| Crystal | Symmetry | Case | Functional | Remark | Result | lab value |
|---|---|---|---|---|---|---|
| LaAgO | P4/nmm | (100) surface, 12.0 Å film | HSE06 | doubtful: it includes the strain energy of another functional's geometry | E_surf 0.70 J/m^2 | - |
| Th₂Al₂C₃ | Pnnm, no. 58 | - | optPBE-vdW | doubtful: it includes the strain energy of another functional's geometry | formation enthalpy -0.50 eV atom⁻¹ | - |
| Sc₅O₂ | C2/c, no. 15 | C replacing O (CO), x_C = 25% | MS0 | - | electronic DOS in a window of about ±0.4 eV centered on the Fermi energy 0.973 states/eV per atom | - |
| Ca4Zn2Al | R-3m | - | PBEsol | - | formation enthalpy -0.15 eV atom⁻¹ | - |
| UNi₂As₂ | P4/nmm, no. 129 | - | LDA | - | calculated electronic band gap 0.00 eV | - |
| Ba₂Ca₃Ag₂ | C2/m, no. 12 | (110)-oriented surface, d_slab = 8.4 Å | HSE06 | - | electronic DOS in a window of about ±0.2 eV centered on the Fermi energy 0.825 states/eV per atom | - |
| SnWMoSeS₅ | Cm, no. 8 | - | rev-vdW-DF2 | - | V/N 20.3 Å³/atom | - |
| InGaSe2 | Pmma | Cd substituting for In, 1 in 8 | TASK | doubtful: the moment doesn't fit the electron count, so bands are partly filled on this k-mesh | net magnetic moment of the simulation cell (spin only) 0.778 μB; maximum local spin moment 0.081 μB | - |
| lakargiite (CaZrO₃) | - | - | r2SCAN | - | V/N 12.9 Å³/atom | volume 12.87 Å³/atom (diffraction) |
| TaFeB₄ | P6/mmm, no. 191 | (112̄0)-oriented surface, d_slab = 4.6 Å | r2SCAN+rVV10 | - | spin polarization P close to the Fermi level -2.29 %; maximum local spin moment 2.093 μB | - |
| SrBiAs | C2/c, no. 15 | Eu replacing Sr (EuSr), 1 out of 10 | PBEsol | - | lattice parameter a 4.495 Å; lattice constant b 17.90 Å; unit cell dimension c 4.332 Å; average distance from the dopant site to its 10 nearest neighbors 3.334 Å; relative variation of the volume per atom -0.884 % | - |
| Ba3AlO5 | I4/mcm | Y substituting for Ba (10-fold site), 1 in 24 | GAM | - | electronic DOS in a window of about ±0.4 eV centered on the Fermi energy 0.834 states/eV per atom | - |
| Ti₄NiAgAl₆ | Imm2, no. 44 | neutral interstitial O (Oᵢ), pure-element reservoirs, 24-atom supercell | r2SCAN+rVV10 | doubtful: it includes the strain energy of another functional's geometry | E_f -3.00 eV | - |
| r-TiAl₂ | - | - | TPSS | - | electronic DOS in a window of about ±0.4 eV centered on the Fermi energy 0.457 states/eV per atom | - |
| Cd₄GeSe₆ | Cc, no. 9 | In replacing Cd (InCd) (site 2 of 4), 1 out of 16 | HSE06 | - | calculated width of the largest electronic gap close to EF 1.323 eV; calculated highest occupied to lowest unoccupied eigenvalue gap 0.000 eV | undoped Cd4GeSe6 (Cc): band gap 1.77 eV (single crystal, direct, photocurrent quantum yield spectra) |
| Ti2GaC MAX phase | P63/mmc | Cu substituting for Ga, 25% Cu | LDA | - | electronic DOS in a window of about ±0.4 eV centered on the Fermi energy 0.506 states/eV per atom | - |